formula; space group; system; functional; result; experiment
LaBiO3; R3c; Sn-for-Bi substitution, 1 of 6 replaced; PET-OMat-S (machine-learned potential); energy of substitution 0.09 eV; -
Al2B12CN13; P1; two dopants in close proximity; HSE06; calculated gap between the highest occupied and lowest unoccupied levels 2.438 eV; -
ferroelectric LiNbO3; R3c; -; MACE-MPA-0 (machine-learned potential); volume 11.2 Å^3/atom; volume = 10.62 Å³/atom (300 K, diffraction)
NaSbSeTe; Pmn21; sheet, layer count 2; PBE+D3(BJ); cleaving energy 0.55 J m-2; -